DFT results

Calculations on BiCu3O2(SeO3)2Cl francisite with RPBE yield a calculated band-gap energy of 0.55 eV. Calculations on monoclinic B4C (Cm) with HSE06+D3 yield a cell volume per atom of 7.0 Å³/atom. When RbBO2 (R-3c) is measured, a = 13.157, c = 7.743 Å (293 K, diffraction). With r²SCANh, we obtain for rhombohedral RbBO2 (R-3c) a cell length a of 13.159 Å and a lattice parameter c of 7.725 Å. As measured, Na2Ti2As2O (I4/mmm) has a = 4.07, c = 15.288 Å. With DFT-PBEsol, we obtain for tetragonal Na2Ti2As2O (I4/mmm) a cell length a of 4.021 Å and a lattice parameter c of 15.238 Å. With HSEsol, we obtain for tetragonal Ca12Al14O33 (I-4) a highest zone-centre mode frequency (LO/TO splitting included) of 948 cm^-1. Experimentally, AgFeSe2 (I-42d) has a band gap of 0.23 eV (chalcopyrite). Calculations on chalcopyrite AgFeSe2 with r²SCANh yield a calculated band-gap energy of 1.53 eV. Measurements on Ga2O3 (C2/m) find an electronic permittivity of 3.57 (β). Calculations on β-Ga2O3 (C2/m) (on the r2SCAN structure) with r²SCAN with independent particles and r²SCAN's gap yield an electronic part of the relative permittivity (εel) of 3.74. As measured, Te (P3121) has a = 4.45, c = 5.95 Å (hexagonal, helical chains, 295 K). With B3LYP, we obtain for trigonal Te (remark: it relaxed far from the starting structure) a cell length a of 5.454 Å and a lattice parameter c of 5.743 Å. Calculations on columbite CoNb2O6 with PBE+D3 (remark: D3 may have made this false) yield an electronic part of the relative permittivity (εel) of 7.93. With SCAN, we obtain for alpha-MnS (remark: in its own antiferromagnetic order) a magnetic moment of 0.00 μ_B/atom. In experiments on AgTaO3 (R3c), the volume is 12.10 Å³/atom (diffraction). With rev-vdW-DF2, we obtain for rhombohedral AgTaO3 (R3c) a cell volume per atom of 12.2 Å³/atom. In experiments on CsBiGeS4 (monoclinic), the band gap is 2.28 eV. With DFT-PBEsol, we obtain for monoclinic CsBiGeS4 (P21/c) a calculated band-gap energy of 1.74 eV.